Computed values

Within rSCAN, TaNbO5 (Pm) is found to have a calculated VBM–CBM gap of 2.10 eV.
WO3 (P-421m) (+0.5% uniaxial strain along [110]) was studied in r2SCAN, where its unit-cell parameter a equals 7.577 Å, its c-axis lattice parameter equals 3.891 Å, its density equals 6.893 g/cm³, its mean nearest-neighbor separation equals 1.783 Å, its shortest W–X distance (X in the first shell) equals 1.762 Å and its longest center-to-vertex distance in the W coordination polyhedron equals 2.141 Å. Experimentally, unstrained WO3 (P21/c) has a density of 7.16 g/cm³ (specific gravity).
Within PET-MAD-S 1.6 (machine-learned potential), Cs2Rb2Cl3Br (P4mm) is found to have an average volume per atom of 34.2 Å³ per atom.
Within SevenNet-0 (machine-learned potential), Pb3HfSn2O9 (P4/mmm) is found to have an average volume per atom of 14.1 Å³ per atom.
B19 WIr was studied in SevenNet-l3i5 (machine-learned potential), where its average volume per atom equals 15.2 Å³ per atom. In experiments on WIr (Pmma), the volume is 14.78 Å³/atom (diffraction).
Within PBE, Pb3ZnS2Se2 (I4/mmm) is found to have an average volume per atom of 26.3 Å³ per atom.
Within optB88-vdW, GaAl7P8 (Pm) (uniaxial strain ∥ [010]: +2%, transverse dimensions constant) is found to have a hole effective mass mh* harmonically averaged over directions of 0.428 m_e.
Ce2BiO2 (I4/mmm) (+1.5% (100) biaxial strain) was studied in PET-OMat-S (machine-learned potential), where its ΔE vs. the undeformed cell equals 3.866 meV per atom and its direction-averaged in-plane stress σip (positive for tension) equals 1.796 GPa.
CdZnTe2 (P3m1) (+1.5% (0001) biaxial strain) was studied in PBEsol (remark: without LO-TO splitting), where its highest optical phonon frequency at Γ equals 173 1/cm.
Within r2SCAN, TiSiC2 (P3m1) (remark: doubtful) is found to have an effective mass of electrons of 0.95 m_e.
Hf3N2O3 (Cmcm) (uniaxial strain ∥ [001]: +2.25%, transverse dimensions constant) was studied in PBE, where its effective mass of electrons equals 0.92 m_e.
Within PET-OMat-S (machine-learned potential), AuCuIn2Sn4 (P-3m1) is found to have a lowest zone-center optical phonon frequency (negative if imaginary) of 32.60 1/cm.
Within r2SCAN, Sr2RuNbO6 (P4/mmm) is found to have a magnetic moment per atom of 0.12 Bohr magnetons per atom.
Within RPBE, Ru3NiCuAl3 (Amm2) (+1% (001) biaxial strain, out-of-plane dimension fixed) is found to have a density of states N(E) averaged over approximately EF ± 0.2 eV of 0.962 states/eV per atom.
Rb2TaCl6 (Fm-3m) was studied in r2SCAN, where its ΔHf equals -1.90 eV/atom. Experiment gives Rb2TaCl6 (phase not stated) a formation enthalpy of -1669 kJ/mol, or -1.922 eV/atom (single crystal, 298 K).
Within SCAN, MoSiC2 (P3m1) is found to have a calculated VBM–CBM gap of 0.00 eV.
Within r2SCAN, vacancy-ordered double perovskite Rb2SnCl6 is found to have a G_VRH of 8.13 GPa, a VRH-averaged elastic modulus E of 20.63 GPa, a c11 of 22.57 GPa, a c12 of 10.99 GPa and a c44 of 10.21 GPa.
SnSi2Ge3 (Cc) was studied in PBEsol, where its energy relative to the Imm2 ordering equals -3.197 meV per atom.
Within HSE06, La2MnAlO6 (P4/mmm) (P = 4 GPa) is found to have a magnetic moment per atom of 0.40 Bohr magnetons per atom.
ZrNbN2 (I41/amd) was studied in LDA, where its electronic DOS g(EF) equals 0.413 states/eV per atom and its relative energy vs. the P3m1 polymorph equals -498.3 meV per atom.
Within r2SCAN, Mg2SnGeO6 (R3) is found to have an effective mass of electrons of 0.34 m_e.
Ta2WMo3C6 (Cm) was studied in LDA, where its density of states N(E) averaged over approximately EF ± 0.4 eV equals 0.469 states/eV per atom.
Within PBE, YbSe (Fm-3m) (constrained to the YbS lattice) is found to have an εs of 10.8.
Hf2WSiC4 (P3m1) (P = 4 GPa) was studied in PBEsol, where its density of states N(E) averaged over approximately EF ± 0.2 eV equals 0.459 states/eV per atom.